mBEEF predicts that C6Mo2Si3V in P3m1 (+1% uniaxial strain parallel to [1-100]) has a DOS within ~0.4 eV of EF of 0.297 states/eV per atom, an energy relative to the unstrained structure of 0.985 meV atom⁻¹ and a uniaxial stress (+ tensile, − compressive) of 2.905 GPa.
r2SCAN+D3(BJ) gives C3Se8 in P-1 a mean atomic volume of 23.8 Å^3/atom.
Experimentally, Fe3Ge (P63/mmc) has a volume of 12.21 Å³/atom (diffraction). WC gives Fe3Ge in Fm-3m a mean atomic volume of 11.1 Å^3/atom.
HSEsol predicts that Heusler Co2FeSi has a bulk modulus B of 239 GPa.
mTASK gives Eu3SeSnTe3 in R3m a magnetic moment of 2.62 Bohr magnetons per atom.
HSE gives Fe2Ga in P-3m1 a magnetic moment of 1.78 Bohr magnetons per atom.
HSE03 predicts that AlCu2Ti in P63/mmc has a DOS within ~0.2 eV of EF of 0.291 states/eV per atom.
HSE predicts that FeIrZn4 in C2/m has a mean atomic volume of 13.8 Å^3/atom.
Experiment gives unstrained BaMg2O7Si2 (C2/c) a volume of 13.19 Å³/atom (diffraction). GGA-PBEsol predicts that BaMg2O7Si2 in C2/c (+2% uniaxial strain parallel to [100]) has a mean atomic volume of 13.2 Å^3/atom.
HSE gives Au2CoSn in Fm-3m (remark: not the ground state) a DOS within ~0.2 eV of EF of 0.285 states/eV per atom, a spin polarization around the Fermi energy of -40.10 % and a largest single-site spin moment (m_max) of 2.321 Bohr magnetons.
GGA-PBEsol predicts that Cl4I2Rb2Te in I4/m (in the Cs2TeCl4I2 lattice) has a mean nearest-neighbour (NN) spacing of 2.815 Å and a mean bond length between the Rb site and its 12 nearest neighbours of 3.884 Å.
r²SCAN predicts that MoNiRu2 in P4/mmm (+0.8% uniaxial strain parallel to [100]) has a DOS within ~0.2 eV of EF of 0.617 states/eV per atom, a mean carrier speed at the Fermi energy of 4.882 10⁵ m/s, an energy relative to the unstrained structure of 0.808 meV atom⁻¹ and a uniaxial stress (+ tensile, − compressive) of 2.537 GPa.
r2SCAN+SOC predicts that MoNb10 in C2/m (under 6 GPa pressure) has a calculated energy band gap of 0.00 eV.
GGA-PBEsol gives RbSe2Ti in C2/c (remark: doubtful: the gap is so narrow that the bands may be inverted) an electron effective mass of 1.77 m0.
r2SCAN+D3(BJ) gives TaPt2S2Se4 in P3m1 (-1% uniaxial strain along [11-20]) a cell length a of 3.589 Å, a unit-cell parameter c of 17.19 Å, a volumetric mass density of 8.288 g/cm^3, a mean nearest-neighbour (NN) spacing of 2.482 Å, a shortest bond length from Pt to its first coordination sphere of 2.402 Å and a maximum first-shell Pt–neighbour separation r_max of 2.489 Å.
Experimentally, unstrained La2CuO4 (Cmce) has a volume of 13.63 Å³/atom (diffraction). SevenNet-l3i5 (machine-learned potential) gives lanthanum cuprate in Cmce (+3% isotropic strain within the (001) plane) a mean atomic volume of 14.3 Å^3/atom.
r2SCAN+D3(BJ) predicts that SnTeS4 in P2/m (+3% shear strain between [100] and [010]) has an energy relative to the unstrained structure of 0.614 meV atom⁻¹ and a shearing stress of 0.273 GPa.
PET-OMat-S (machine-learned potential) gives ordered CrTa0.5Nb0.5C2 in Imma (Imma ordered phase, 46% dissimilar pairs) a relative energy E_rel (reference: P2/m ordering) of 5.846 meV atom⁻¹.
r²SCAN predicts that ordered LiIn0.5Al0.5Se0.75S1.25 in P1 (remark: doubtful) has a hole conductivity effective mass (directional harmonic mean) of 0.739 m0.
GGA-PBEsol predicts that As2CCs2 in I4/mmm (remark: doubtful) has a mean atomic volume of 51.8 Å^3/atom.
r²SCAN predicts that As3B4GaPSb in P1 (-2% isotropic strain within the (100) plane) has a calculated lowest direct bandgap of 1.647 eV.
DFT-LDA predicts that VCrIr6 in P4/mmm (remark: without LO-TO splitting) has a highest optical phonon frequency at Γ of 254 cm⁻¹.
SCAN gives nickel germanide in P213 a DOS within ~0.2 eV of EF of 0.390 states/eV per atom.
HSE predicts that Cs2AuBi in Cmcm has a calculated lowest direct bandgap of 1.298 eV, a G_Hill of 4.34 GPa, a Hill-averaged Young's modulus of 11.60 GPa, an isotropic Poisson ratio (VRH) of 0.336, a vL (polycrystal) of 1.690 km/s and a transverse sound velocity vt of the polycrystalline aggregate of 0.840 km/s.